Task: estimate the PET-MAD-S 1.6 (machine-learned potential) result for δ-AuSn [P63/mmc] (-0.8% biaxial strain in the (11-20) plane).
Answer: energy relative to the unstrained structure 0.818 meV per atom and mean in-plane normal stress in the tension-positive convention -0.785 GPa

In the lab, unstrained SiC (P63mc) shows a volume of 10.34 Å³/atom (diffraction).
Q: What does Tersoff (force field) give for 2H-SiC [P63mc] (-0.5% biaxial strain in the (10-10) plane)?
A: The V/N is 10 Å³/atom.

In the lab, MgSe (zinc blende, F-43m) shows a band gap of 4.05 eV (300 K).
Task: estimate the GW (G0W0@PBE) result for rock-salt MgSe [Fm-3m].
Answer: calculated energy gap 2.9 eV

Q: What does PBEsol give for Nb₃MoN₄ [No. 187] (remark: without LO-TO splitting)?
A: The maximum zone-center phonon frequency (no LO-TO splitting) is 660 cm-1.

Task: estimate the LDA result for Sc₃PbS₄ [No. 221].
Answer: density of states within about 0.4 eV of the Fermi energy 0.510 states/eV per atom, arithmetic mean of the Voigt and Reuss shear moduli 51.78 GPa, E_Hill 131.9 GPa, ν_H 0.274, speed of sound (longitudinal, polycrystalline) 5.652 km s⁻¹ and isotropic aggregate V_S 3.154 km s⁻¹

As measured, TiS2 (C2/m) has a volume of 39.12 Å³/atom (diffraction).
Task: estimate the PBEsol result for titanium disulfide [No. 141].
Answer: V/N 19 Å³/atom

In experiments on ZrN (Fm-3m), the plasma energy is 7.35 eV (film, 295 K, Drude-Lorentz fit to published optical spectra).
Task: estimate the r2SCAN result for rock-salt zirconium nitride (sheared by +1.5% between the [110] and [001] axes).
Answer: density of states within about 0.2 eV of the Fermi energy 0.326 states/eV per atom, average Fermi velocity 10.32 10⁵ m/s, direction-averaged Drude plasma frequency 8.863 eV, ρ × λ (directional average) 6.705 10⁻¹⁶ Ω m², energy relative to the unstrained structure 1.171 meV per atom and τ 2.016 GPa

Task: estimate the PBEsol result for alpha-tantalum hemicarbide ((0001) in-plane biaxial strain of -1.2%).
Answer: density of states within about 0.2 eV of the Fermi energy 0.229 states/eV per atom, direction-averaged Drude plasma frequency 3.613 eV, intraband plasma frequency ω_p (E ∥ ab) 3.543 eV, Drude plasma energy ħω_p along the c axis 3.750 eV, ρ × λ (directional average) 22.92 10⁻¹⁶ Ω m² and ρλ perpendicular to the c-axis 23.64 10⁻¹⁶ Ω m²